Compound, Space group, Case, Method, Remark, Result, experimental value
CsCl-type MnZn, -, -, optB88-vdW+SOC, -, net magnetization 1.5 Bohr magnetons per atom, -
ZrTiMoCu, #216, -, PBEsol, -, wavenumber of the lowest-lying optical phonon at the Brillouin zone centre (negative if imaginary) 164.9 cm-1; electron-phonon coupling constant λ 0.388; electron mean free path λ (300 K) 4.919 nm, -
BaSrH3I, #12, -, PBEsol, -, bulk modulus B_0 33 GPa, -
NbMo2SiC4, #156, -, SevenNet-l3i5 (machine-learned potential), doubtful: it relaxed to a cell whose proportions differ from the given one's by over 8%, bulk modulus B_0 242 GPa, -
Zr4BN3, #221, -, r2SCAN, -, V/N 13 Å3/atom, -
SrSiN2, I-42d, -, r2SCAN, -, ρ 4.533 g/cm³; mean nearest-neighbor separation 1.969 Å; lattice parameter a 5.420 Å; c-axis lattice parameter 7.167 Å; average distance from the Si site to its 4 nearest neighbors 1.753 Å, -
Cs2AgBiBr6, #225, at 1 GPa, r2SCAN, -, V/N 35 Å3/atom, -
Ge2BiSbSe6, #146, -, MACE-MPA-0+D3(BJ) (machine-learned potential), -, V/N 27 Å3/atom, -
LaRhC2, #38, -, SG4, -, DOS within ~0.4 eV of E_F 0.219 states/eV per atom, -
γ′-Ni3Al, -, +1% uniaxial strain along [001], LDA+SOC, -, DOS within ~0.2 eV of E_F 1.051 states/eV per atom; maximum spin magnetic moment on a single atom 0.195 Bohr magnetons; largest magnitude of the atomic orbital moment μ_L 0.012 Bohr magnetons, "unstrained Ni3Al (cubic Cu3Au type (L1_2), Pm-3m): ordered moment = 0.075 μB (for Ni, magnetisation)"
ordered Mg0.25Cd0.75S0.5Se0.5, #160, -2% biaxial strain in the (0001) plane, r2SCAN, -, wavenumber of the lowest-lying optical phonon at the Brillouin zone centre (negative if imaginary) 55.43 cm-1, -
Nb2O5, #43, -, DD-r2SCANH, -, computed lowest direct bandgap 7.852 eV, "Nb2O5 (orthorhombic, Pbam): band gap = 3.5 eV"